Lu6Cu23 (space group Fm-3m) / r²SCAN, from the Fermi surface / ⟨ω$_{p}$⟩ 3.93 eV
ZnAlPSe (space group R3m, no. 160) / DFT-HSE06 / computed direct band gap 3.07 eV / computed energy gap including spin-orbit interaction 2.85 eV / density 3.88 g/cm^3 / energy relative to the most stable decomposition products 18 meV/atom
Co$_{4}$Ir$_{3}$ intermetallic (space group Immm, no. 71) / DFT-r2SCAN / net spin moment 0.0 μB per atom
Bi2Ge2O7 (space group C2/m) / r²SCAN, without spin-orbit coupling, over all directions / CBM effective mass 0.53 m_e
Dy$_{2}$NiIr intermetallic (space group P2$_{1}$/m, no. 11) / DFT-r2SCAN / mean E$_{vac}$ for a set of vacancies 1.90 eV
MgGeTeO$_{6}$ (space group P4$_{2}$nm, no. 102), neutral oxygen monovacancy (V$_\text{O}$), μ_O at the O-rich limit / r²SCAN+rVV10 / formation energy E$_{f}$ 3.0 eV
Tl$_{2}$Pt$_{5}$S$_{6}$ (thallium platinum sulfide) (space group P2$_{1}$/c, no. 14), neutral sulfur monovacancy (V$_\text{S}$) / DFT-r2SCAN / vacancy-induced change in total magnetic moment 0.00 Bohr magnetons
NaNi4As3 (space group P4/mmm), (001) surface / the study of adsorption in HSE06 (starting from r²SCAN's structures) / hybrid-DFT (HSE06) adsorption energy for *H -0.086 eV / CO adsorption energy (HSE06) -0.26 eV / HSE06 adsorption energy difference E$_{ads}$(H) − E$_{ads}$(CO) 0.17 eV
Fe$_{3}$Co$_{3}$Si$_{2}$ (iron cobalt silicide) (space group R3m, no. 160) / DFT-r2SCAN / shear modulus G 126 GPa / E-modulus 321 GPa
Sr3MgZr4(AsO4)8 (space group Cm), (010) surface / DFT-PBEsol (remark: perhaps lowered by a distortion) / γ$_{surf}$ 0.9 J m-2
BaAl$_{2}$Ge$_{2}$ (barium aluminum germanide) (space group P-3m1, no. 164) / DFT-r2SCAN / atomic volume 25 A^3/atom [observed: BaAl2Ge2 (I4/mmm): volume = 23.56 Å³/atom (diffraction)]
Ba3IrO5 (space group Immm) / DFT-r2SCAN / atomic volume 17 A^3/atom
SnTe2 (space group P-3m1), (01-11) surface / r²SCAN+rVV10 / γ$_{surf}$ 0.3 J m-2
YAsS (space group Pnma, no. 62) / r²SCANh / atomic volume 21 A^3/atom
Na$_{6}$Sr$_{18}$PbRu$_{5}$O$_{36}$ (space group P-3, no. 147) / DFT-HSE06 / computed bandgap 0.0 eV
HfZrO4 (space group P21/c), (10-1) surface / DFT-r2SCAN / γ$_{surf}$ 1.4 J m-2